{"compound": "trigonal Cd₂MgTe₃", "space_group": "P3m1", "method": "PBEsol", "remark": "without LO-TO splitting", "ω_max(Γ) [cm-1]": 256}
{"compound": "BN", "space_group": "Fmm2", "system": "+1% biaxial strain in the (010) plane", "method": "r2SCAN", "calculated smallest valence-to-conduction band gap at the same k-point [eV]": 5.061, "measured": "BN (hexagonal (layered), P63/mmc): smallest direct gap 6.42 eV (film, 300 K, photocurrent excitation spectroscopy)"}
{"compound": "tetragonal TaTiSi₂", "space_group": "P4/mmm", "method": "r2SCAN", "remark": "doubtful", "average band velocity magnitude at E_F [10⁵ m/s]": 4.928}
{"compound": "aluminum (Al)", "method": "PBEsol", "density of states within about 0.2 eV of the Fermi energy [states/eV per atom]": 0.403, "average band velocity magnitude at E_F [10⁵ m/s]": 14.15, "G_VRH [GPa]": 31.19, "Young's modulus (Voigt–Reuss–Hill average) [GPa]": 83.16, "Poisson's ratio (Voigt–Reuss–Hill average)": 0.333, "isotropic aggregate V_P [km/s]": 6.709, "measured": "shear modulus 26.1 GPa (293 K), Young's modulus 70 GPa (fcc), Poisson's ratio 0.33 (cast), longitudinal speed of sound 6.38 km/s"}
{"compound": "calcium carbide-I", "space_group": "I4/mmm", "system": "pressurized to 10 GPa", "method": "r2SCAN", "V/N [Å³ per atom]": 14.1, "measured": "CaC2 (P-1) at ambient pressure: volume 16.32 Å³/atom (diffraction)"}
{"compound": "tetragonal Zn₂MgO₃", "space_group": "I4̄m2", "system": "+4.5% [001] uniaxial strain", "method": "rigid-ion Morse (force field)", "V/N [Å³ per atom]": 11.9}
{"compound": "cubic Hg₃CdTe₄", "space_group": "P4̄3m", "method": "r2SCANh", "remark": "doubtful: it includes the strain energy of another functional's geometry", "mixing enthalpy with respect to F4̄3m CdTe and F4̄3m HgTe [meV atom⁻¹]": 8.254}
{"compound": "NiCu2Al", "space_group": "F-43m", "method": "r2SCAN", "enthalpy of formation [eV/atom]": -0.27}